Calculated properties

RbKAu2 (space group Fm-3m), at 4 GPa / DFT (PBEsol) / lattice parameter a 7.511 Å / crystallographic density D$_{x}$ 8.129 g cm⁻³ / avg. NN distance r$_{NN}$ 3.252 Å / shortest bond length from K to its first coordination sphere 3.252 Å / d$_{max}$ from K to its first coordination shell 3.252 Å / volumetric strain -14.27 %
ordered InP$_{0.5}$Sb$_{0.5}$ (space group C222) / DFT (PBE) / enthalpy of formation 0.10 eV/atom
Li2ZrWO6 (space group R3) / MACE-MPA-0 (machine-learned potential) / bulk modulus 111 GPa
monoclinic zirconium dioxide (space group P2$_{1}$/c) / DFT (PBE) (remark: doubtful) / enthalpy of formation -3.46 eV/atom; vs measured: formation enthalpy -1101 kJ/mol (at 298.15 K)
ZrAg$_{5}$Sn$_{2}$ (space group Pmm2) / DFT (PBEsol) (remark: without LO-TO splitting) / highest phonon wavenumber at q = 0 (without LO–TO splitting) 191 cm^-1
BiRuO$_{3}$ (space group R3c), -3% isotropic strain within the (0001) plane / DFT (PBEsol) / theoretical energy gap 0.00 eV
TaNbO$_{5}$ (space group I4mm) / PET-MAD-S 1.6 (machine-learned potential) / cell volume per atom 18.8 Å3/atom
TaCrN2 (space group P-6) / PW91 / mean density of states in a window of roughly ±0.4 eV centred on E$_{F}$ 0.475 states/eV per atom / spin polarization near the Fermi level 63.54 % / highest spin magnetic moment among all atomic sites 1.655 Bohr magnetons
Ga$_{8}$Te$_{2}$Se$_{5}$S (space group Pm) / HSE06 hybrid DFT / theoretical energy gap 1.37 eV
Au (space group Im-3m) / DFT (PBEsol) / mean density of states in a window of roughly ±0.2 eV centred on E$_{F}$ 0.284 states/eV per atom / mean magnitude of the group velocity on the Fermi surface 13.89 10⁵ m/s / second-order elastic constant C$_{11}$ 172.9 GPa / second-order elastic constant C$_{12}$ 183.7 GPa / second-order elastic constant C$_{44}$ 78.68 GPa
ordered Sc$_{0.8}$In$_{0.2}$N (space group I4/m), +1% isotropic strain within the (001) plane / r2SCAN meta-GGA / lattice parameter a 7.259 Å / unit-cell parameter c 4.507 Å / crystallographic density D$_{x}$ 5.100 g cm⁻³ / avg. NN distance r$_{NN}$ 2.226 Å / shortest bond length from N to its first coordination sphere 2.220 Å / d$_{max}$ from N to its first coordination shell 2.371 Å
Sr2AgAuBi2 (space group P-6m2) / PET-OMat-S (machine-learned potential) / cell volume per atom 30.8 Å3/atom
YScAlN$_{3}$ (space group Imm2) / DFT (PBEsol) (remark: without LO-TO splitting) / highest phonon wavenumber at q = 0 (without LO–TO splitting) 604 cm^-1
Sc$_{3}$C$_{2}$I (space group P$\bar{3}$m1) / PET-OMAD-S (machine-learned potential) / lowest Γ-point phonon frequency excluding acoustic modes (imaginary reported as negative) 81.30 cm^-1
MnIO$_{4}$ (space group Pnma) / r2SCAN meta-GGA / highest spin magnetic moment among all atomic sites 3.770 Bohr magnetons
1T-nickel ditelluride, -3% strain along [0001], no Poisson relaxation / DFT (PBE) / mean density of states in a window of roughly ±0.2 eV centred on E$_{F}$ 0.504 states/eV per atom / mean magnitude of the group velocity on the Fermi surface 6.191 10⁵ m/s